Calculated properties

Li₄SeO₅ (C2/c); HSE06; net magnetization 0.00 μB/atom
double perovskite Sr₂CaUO₆; r²SCAN; mass per unit volume 5.98 g/cm^3; energy above the convex hull of competing phases -18 meV atom⁻¹; cohesive energy (E_coh) 6.21 eV/atom
Ca3Al2N4 (C2/c); HSE06; calculated smallest direct gap 3.75 eV
Sr3FeO6 (P21/c), (110) surface; r²SCAN; E_surf 0.63 J/m²
CuHg2AlS4 (I-42m); r²SCAN; enthalpy of formation -0.57 eV/atom
Ti₆PdGe (Pm3̄); the RPA on formation and cohesion (on r2SCAN's orbitals); atomisation energy per atom within the random phase approximation (RPA) 4.75 eV/atom
TlMgF3 (Pm-3m); AFQMC on cohesion (against r2SCAN); auxiliary-field quantum Monte Carlo correction to the cohesive energy -0.02 eV/atom
Sc₅Ru₄Pb (R3̄m), (0001) slab; r²SCAN; E_surf 1.18 J/m²
NiGaSn (F4̄3m); PBEsol+DMFT at 600 K with a fixed double counting; magnetic-ion PDOS normalized to the total DOS at the poorer DMFT gap edge (0 when the gap is absent or determined by a wide band) 0.00 %
TiV₇ (R3̄m); r²SCAN; volume 14.1 Å^3/atom
V12FeGa3 (Pmmm), u: 7.6, double counting: fixed, bands: r2scan, kelvin: 600; r2SCAN+DMFT at 600 K with U = 7.6 eV and a fixed double counting, paramagnetic; E_g (DMFT, paramagnetic) 0.0 eV; effective mass enhancement from dynamical mean-field theory 1.43; γ per formula unit (DMFT) 60.6 mJ/(mol K²); largest PM-state long-lived site magnetic moment along one axis calculated with DMFT 0.35 μB; largest equal-time local moment along one axis in DMFT 1.92 μB
ZnBe3Te4 (P-43m), (110) surface; r2SCAN+rVV10; E_surf 0.53 J/m²
La₃RuIn (P6₃/mmc); r²SCAN; net magnetization 0.00 μB/atom
marokite-type trimanganese tetroxide; r²SCAN; volume 10.0 Å^3/atom [experimental value: Mn3O4 (I41/amd): volume = 11.21 Å³/atom (diffraction)]
MnAl₃ (I4/mmm), (110) slab; r²SCAN; WF 4.35 eV
KAlTe₂ (I4/mcm); r²SCAN; net magnetization 0.00 μB/atom
MgMnTi₂O₆ (R3); r2SCAN+U; compression modulus 177 GPa
La₃ScO₆ (R3̄); r²SCAN; calculated bandgap 4.52 eV
Bi₆IO₁₂ (R3̄); r²SCAN (remark: the magnetic order is undecided); maximum atomic magnetic moment μ_max 0.11 μB; J_s 0.04 T
aluminate sodalite Ca₄Al₆O₁₂Te; r²SCAN; volume 16.7 Å^3/atom
ZnAl₂Se₂S₂ (C2); r²SCAN; enthalpy of formation -1.09 eV/atom
RuB4 (Pmmn); r²SCAN; net magnetization 0.00 μB/atom
Mn₂Fe₇ (P3̄m1), (101̄1) slab; r²SCAN; WF 3.75 eV
Zn₂Sb₂O₇ (Fd3̄m); G0W0 from r2SCAN; smallest vertical quasi-particle gap at the G₀W₀ level with an r²SCAN reference 3.84 eV; minimum direct gap minus fundamental gap from G0W0 on top of r2SCAN 0.25 eV
ScRh₃Al₂ (P3̄m1); r²SCAN; enthalpy of formation -1.16 eV/atom
Fe₂TaAl (P4/mmm); PBEsol+DMFT at 600 K with a fixed double counting; magnetic-ion PDOS normalized to the total DOS at the poorer DMFT gap edge (0 when the gap is absent or determined by a wide band) 0.00 %
MgZrN₂ (R3̄m); r²SCAN; net magnetization 0.00 μB/atom
RuSi₄P₄ (P1); r2SCAN, at 300 K with vibrations; vibrationally corrected r²SCAN volume at room temperature 16.94 Å^3/atom
ZnInSbTe (R3m); r2SCAN+rVV10; compression modulus 47 GPa
MnSn₄ (I4/mmm), no spin; r2SCAN+rVV10; calculated bandgap 0.00 eV
elpasolite dicesium sodium yttrium hexachloride; r2SCAN+rVV10; mass per unit volume 3.26 g/cm^3; energy above the convex hull of competing phases -30 meV atom⁻¹; cohesive energy (E_coh) 4.03 eV/atom
Fe₈O₉ (P1); HSE06; calculated smallest direct gap 1.67 eV; mass per unit volume 5.63 g/cm^3; energy above the convex hull of competing phases 49 meV atom⁻¹